First-principles data

KCdSb [No. 129]
functional: MACE-MPA-0 (machine-learned potential)
formation energy from the elements: -0.4 eV atom⁻¹

beta-Hg [No. 139]
functional: DFT (PBEsol)
a-axis length: 3.793 Å
unit-cell parameter c: 3.323 Å
density: 13.94 g/cm³
mean NN distance: 3.155 Å
shortest interatomic distance d_min: 3.155 Å
experiment: a = 3.995, c = 2.825 Å (77 K, X-ray diffraction), density 14.77 g/cm³ (body-centred tetragonal, 77 K, phase obtained after pressure)

ZrMo2O8 [No. 164], 2D form, layer count 3
functional: PBE0@PBE
calculated band gap: 5.7 eV

V2AlC MAX phase [P63/mmc], (11-20) surface, 4.3 Å film
functional: DFT (PBEsol)
mean NN distance: 2.106 Å
slab thickness d between the centres of the outermost atoms: 2.928 Å
shortest interatomic distance d_min: 1.918 Å

SrNi2Ge2 [No. 139], (101) facet, 7.7 Å slab
functional: DFT (PBE)
remark: doubtful: it includes the strain energy of another functional's geometry
surface formation energy: 1.0 J/m2

GeSi2 [No. 8], C dopant on a Ge site (site 4 of 4), 1/12 substitution
functional: DFT (PBE)
a-axis length: 14.43 Å
b-axis lattice constant: 3.872 Å
unit-cell parameter c: 9.259 Å
mean dopant–neighbour distance over the 4 closest atoms: 2.023 Å
change in cell volume per atom: -3.740 %

Cd3CoSe4 [No. 38]
functional: DFT (PBE)
average volume per atom: 28 Å^3/atom

PdAuSn2 [No. 164], (11-20) facet, 8.5 Å slab
functional: PET-MAD-S 1.6 (machine-learned potential)
surface formation energy: 0.9 J/m2

HT-LiCoO2, neutral vacant Li site, 28-atom simulation cell
functional: DFT (PBE)
cell spin magnetic moment: 1.002 μB
max. atomic spin moment ms: 0.125 μB

MnCr2S4 [No. 141], Bi dopant on a Mn site, 1/4 substitution
functional: r2SCAN meta-GGA
cell spin magnetic moment: 10 μB
max. atomic spin moment ms: 4.278 μB

MgI2, 2D form
functional: DFT (PBE)
IP: 6.5 eV

Mg4ZnO5 [C2/m], (100) surface, 12.9 Å film
functional: MACE-MPA-0+D3(BJ) (machine-learned potential)
surface formation energy: 3.2 J/m2

RhIrO4 [Cmmm]
functional: DFT (PBEsol)
remark: without LO-TO splitting
highest optical phonon frequency at Γ: 758 cm-1

AgPb, (110)-oriented film, ~13 Å thick, outermost Ag replaced by Au
functional: DFT (PBE)
density of states N(E) averaged over approximately EF ± 0.2 eV: 0.454 states/eV per atom

HfSe2 [No. 14]
functional: HSE06@PBE
calculated band gap: 1.4 eV
experiment: HfSe2 (CdI2 type, P-3m1): band gap 1.13 eV (indirect, optical absorption)

TiV3Al2C2 [No. 156], Ga dopant on an Al site (next to 6 Al and 6 V), 1/8 substitution
functional: AM05
remark: doubtful: it includes the strain energy of another functional's geometry
substitution energy E_sub: -0.1 eV

TaVO5 [No. 11], N dopant on an O site (site 2 of 5), dopant: N, 5%
functional: DFT (PBEsol)
remark: doubtful: the moment doesn't fit the electron count, so bands are partly filled on this k-mesh
cell spin magnetic moment: 0.875 μB
max. atomic spin moment ms: 0.372 μB

CsLiTeO4 [No. 82], (100) facet, 15.1 Å slab
functional: DFT (PBE)
calculated band gap: 2.6 eV

Ge2SiN4 [No. 11], (010) facet, 6.0 Å slab
functional: vdW-DF-C09
conduction band minimum below the vacuum level: 4.8 eV

Mo3Te2Se4, 2D form
functional: DFT (PBEsol)
formation energy from the elements: -0.6 eV atom⁻¹

Rh [Fm-3m], (111) surface, 4.4 Å film
functional: r2SCAN meta-GGA
mean NN distance: 2.624 Å
slab thickness d between the centres of the outermost atoms: 2.115 Å
shortest interatomic distance d_min: 2.624 Å

TiTaAg3Al3 [No. 25], neutral Ta on the Ag site (next to 4 Ag, 6 Al, 2 Ta and 2 Ti), 32-atom simulation cell
functional: DFT (PBEsol)
density of states N(E) averaged over approximately EF ± 0.4 eV: 0.682 states/eV per atom

WGeSi [No. 107], (100) facet, 6.5 Å slab
functional: DFT (PBE)
density of states N(E) averaged over approximately EF ± 0.2 eV: 0.738 states/eV per atom

ordered Cd0.25Mg0.5Hg0.25S0.25Te0.75 [No. 25]
functional: DFT (PBE)
avg. distance from Mg to its 4 NNs: 2.733 Å

ordered NbMoSe0.5S2.5 [No. 6]
functional: r2SCAN meta-GGA
avg. distance from Se to its 3 NNs: 2.471 Å
avg. distance from S to its 3 NNs: 2.486 Å

ordered Hf0.25Zr0.75SnS4 [No. 10]
functional: r2SCAN meta-GGA
avg. distance from Zr to its 6 NNs: 2.585 Å
avg. distance from Hf to its 6 NNs: 2.557 Å

ordered Al0.75In0.25P0.5As0.25Sb0.25 [No. 6]
functional: r2SCAN meta-GGA
density: 3.858 g/cm³
mean NN distance: 2.438 Å
a-axis length: 7.095 Å
b-axis lattice constant: 4.106 Å
unit-cell parameter c: 7.124 Å
β angle of the conventional unit cell: 109.6 deg

TaNbO5 [No. 6], Ti dopant on a Nb site, 1/4 substitution
functional: DFT (PBE)
calculated width of the largest electronic gap close to EF: 1.731 eV
calculated highest occupied to lowest unoccupied eigenvalue gap: 0.000 eV

Ta2O5 [No. 65], W dopant on a Ta site, 1/8 substitution
functional: DFT-LDA
a-axis length: 3.811 Å
b-axis lattice constant: 12.94 Å
unit-cell parameter c: 3.841 Å
mean dopant–neighbour distance over the 6 closest atoms: 1.936 Å
change in cell volume per atom: -0.595 %

rutile TiO2 [P42/mnm]
functional: SevenNet-l3i5+D3(BJ) (machine-learned potential)
average volume per atom: 11 Å^3/atom
experiment: volume 10.41 Å³/atom (diffraction)

AgCdSb3 [No. 107]
functional: DFT (PBE)
density of states N(E) averaged over approximately EF ± 0.2 eV: 0.458 states/eV per atom

Ga2NP [No. 156], Al dopant on a Ga site (next to 1 N), 1/18 substitution
functional: DFT (PBEsol)
remark: doubtful
density of states N(E) averaged over approximately EF ± 0.4 eV: 0.071 states/eV per atom